Calculated properties

crystal  space group  case  functional  calculated smallest direct gap [eV]  experiment
α-divanadium pentoxide  Pmmn  (010) face, t_film = 17.5 Å  DFT (PBEsol)  1.529  bulk V2O5 (Pmmn): smallest direct gap 2.3 eV (powder, diffuse reflectance)
ferroelectric lithium metaniobate  R3c  (11-20) face, t_film = 10.3 Å  HSE06@PBE  5.119  bulk LiNbO3 (R3c): smallest direct gap 4.12 eV (optical absorption)